When Cs₉TaAs₈I₆ [P4] (start: HSE06) is calculated with G0W0 from HSE06, the lowest direct QP gap from one-shot GW starting from HSE06 is 3.78 eV and the G0W0 offset of the lowest direct gap above the band gap (HSE06 starting point) is 0.04 eV.

We ran G0W0 from HSE06 on As₄TeO₁₃ [Imma] (start: HSE06) and found that its lowest direct QP gap from one-shot GW starting from HSE06 is 4.46 eV and its G0W0 offset of the lowest direct gap above the band gap (HSE06 starting point) is 0.31 eV.

We ran G0W0 from HSE06 on Na₆Cd₂O₂(O₂)₃ [R3m] and found that its lowest direct QP gap from one-shot GW starting from HSE06 is 3.28 eV and its G0W0 offset of the lowest direct gap above the band gap (HSE06 starting point) is 0.00 eV.

We ran G0W0 from HSE06 on Na4CdO3 [P21/c] and found that its lowest direct QP gap from one-shot GW starting from HSE06 is 3.83 eV and its G0W0 offset of the lowest direct gap above the band gap (HSE06 starting point) is 0.00 eV.

We ran G0W0 from HSE06 on LiZn₂O₂F [Cmc2₁] and found that its lowest direct QP gap from one-shot GW starting from HSE06 is 5.12 eV and its G0W0 offset of the lowest direct gap above the band gap (HSE06 starting point) is 0.05 eV.

We ran G0W0 from HSE06 on CdBr₂Cl₃ [P1] (start: HSE06) and found that its lowest direct QP gap from one-shot GW starting from HSE06 is 3.89 eV and its G0W0 offset of the lowest direct gap above the band gap (HSE06 starting point) is 0.01 eV.

When B2S3 [P1] (start: HSE06) is calculated with G0W0 from HSE06, the lowest direct QP gap from one-shot GW starting from HSE06 is 5.57 eV and the G0W0 offset of the lowest direct gap above the band gap (HSE06 starting point) is 0.00 eV.

We ran G0W0 from HSE06 on ordered Rb₀.₅K₀.₅S [P6̄2m] and found that its lowest direct QP gap from one-shot GW starting from HSE06 is 4.62 eV and its G0W0 offset of the lowest direct gap above the band gap (HSE06 starting point) is 0.36 eV.

We ran G0W0 from HSE06 on Al(N3)3 [R-3] and found that its lowest direct QP gap from one-shot GW starting from HSE06 is 7.84 eV and its G0W0 offset of the lowest direct gap above the band gap (HSE06 starting point) is 0.47 eV.

When CsK₄BaMg₈Ga₈(NO)F₄₈·2H₂O [P1] is calculated with G0W0 from HSE06, the lowest direct QP gap from one-shot GW starting from HSE06 is 7.34 eV and the G0W0 offset of the lowest direct gap above the band gap (HSE06 starting point) is 0.00 eV.

When silicon arsenide [Fd3̄m] (start: HSE06) is calculated with G0W0 from HSE06, the lowest direct QP gap from one-shot GW starting from HSE06 is 2.99 eV and the G0W0 offset of the lowest direct gap above the band gap (HSE06 starting point) is 0.03 eV. Measurements on SiAs (C2/m) find a band gap of 1.45 eV (powder, diffuse reflectance).